Simulation summary

## ordered In0.5Ga0.5N in P3m1
WC results
remark: doubtful: the gap is so narrow that the bands may be inverted
hole effective mass (harmonic mean over directions): 0.111 m_0

## ordered Sn0.25Ge0.75S0.5Se0.5 in Pm, -1.6% (001) biaxial strain
rev-vdW-DF2 results
maximum distance from Sn to its first-shell neighbors: 2.753 Å
lattice strain Δd/d0 of the (001) planes: 0.819 %

## ordered Zr1.5Ti0.5NbN3 in Pm, uniaxial [100] strain of +3%, laterally clamped
DFT (PBE) results
DOS near EF (about ±0.4 eV): 0.393 states/eV per atom
strain energy per atom: 12.51 meV atom⁻¹
uniaxial stress σ (positive in tension): 11.72 GPa

## TlGaSSe in P4/mmm
PET-OMat-S (machine-learned potential) results
lowest zone-center optical phonon frequency (negative if imaginary): -124.5 cm-1

## B3N2P in Imm2, +1.5% shear strain between [001] and [100]
DFT (PBE) results
lowest zone-center optical phonon frequency (negative if imaginary): 367.7 cm-1

## ordered ZnS0.5Se0.5 in P-4m2
optB88-vdW results
average volume per atom: 22 Å³ per atom

## ordered Mg0.5Cd0.5S in R3m, -3% (10-10) biaxial strain
HSE06@PBE results
theoretical Eg: 2.8 eV

## BiPd in Cmc21, -1.6% biaxial strain in the (100) plane
DFT (PBEsol) results
cell length a: 8.974 Å
b: 7.081 Å
unit-cell parameter c: 10.42 Å
ρ_calc: 12.65 g/cm³
mean NN distance: 2.852 Å
smallest first-neighbour distance of bismuth: 2.811 Å
measured: BiPd (Cmc21): a = 8.707, b = 7.203, c = 10.662 Å (diffraction, on the paper's own axes); unstrained BiPd (sobolevskite, P63/mmc): density 11.88 g/cm³ (X-ray density)

## polar orthorhombic zirconium(IV) oxide
DFT (PBE) results
lowest zone-center optical phonon frequency (negative if imaginary): 116.3 cm-1
mean clamped-ion dielectric constant: 5.456
orientationally averaged refractive index in the long-wavelength limit: 2.336
measured: ZrO2 (phase not stated): electronic permittivity 4.8 (from refractive index squared), refractive index 2.2 (at 633 nm)

## ordered CsSnCl1.5Br1.5 in Pmm2, -1.2% (001) biaxial strain
DFT (PBEsol) results
average volume per atom: 35 Å³ per atom

## HfPtS4 in P2/m
PBE+D3(BJ) results
average distance from the Hf site to its 6 nearest neighbors: 2.537 Å

## Na2ZnPbO4 in C2221
DFT (PBE) results
remark: doubtful: it includes the strain energy of another functional's geometry
heat of formation: -1.3 eV atom⁻¹

## orthorhombic ruthenium diboride, +2.4% (001) biaxial strain
MACE-MPA-0 (machine-learned potential) results
lowest zone-center optical phonon frequency (negative if imaginary): 135.8 cm-1

## Bi2RuFeO6 in R3
PET-OMat-S (machine-learned potential) results
stiffness matrix element C44: 36.97 GPa
Voigt-Reuss-Hill Poisson ratio ν_VRH: 0.355
longitudinal sound velocity vl (polycrystalline): 4.185 km s⁻¹
transverse wave speed cT in a polycrystalline solid: 1.983 km s⁻¹
Debye temperature ΘD from the average sound velocity: 280.9 K

## RuCoSi2 in P4/mmm, at 3 gigapascals
DFT (PBEsol) results
DOS near EF (about ±0.2 eV): 0.453 states/eV per atom

## CuBiSeCl2 in Cmcm, +0.8% biaxial strain in the (001) plane
rev-vdW-DF2 results
average volume per atom: 23 Å³ per atom

## ordered BaHf0.5Ti0.5O3 in Fm-3m
DFT (PBE) results
bulk modulus K: 161 GPa

## sulvanite-type copper tantalum selenide, uniaxial strain ε = +2.4% along [111]
DFT (PBEsol) results
static k value: 8

## rock-salt ytterbium(II) selenide in Fm-3m, +1% (001) biaxial strain
HSE06 hybrid DFT results
remark: 4f levels left out
theoretical Eg: 2.7 eV
measured: unstrained YbSe (Fm-3m): band gap 1.45 eV (upper end of a quoted experimental range)

## RbInVO4 in Imm2
r2SCAN meta-GGA results
magnetization M: 0.0 Bohr magnetons per atom

## alpha-zirconium, uniaxial strain ε = -1% along [11-20]
DFT (PBEsol) results
average volume per atom: 22 Å³ per atom
measured: unstrained Zr (P63/mmc): volume 23.28 Å³/atom (diffraction)

## PbSnO2 in P4mm
rev-vdW-DF2 results
remark: without LO-TO splitting
highest-frequency Γ mode without LO–TO splitting: 425 cm-1

## In6PAs3Sb2 in P3m1, -2.4% (0001) biaxial strain
DFT (PBE) results
remark: doubtful: the k-mesh, or the interpolation on it, may be too coarse
smallest first-neighbour distance of antimony: 3.112 Å
maximum distance from Sb to its first-shell neighbors: 3.151 Å

## ordered Sn0.25Si0.75 in Fmm2
PET-MAD-S 1.6 (machine-learned potential) results
heat of formation: 0.2 eV atom⁻¹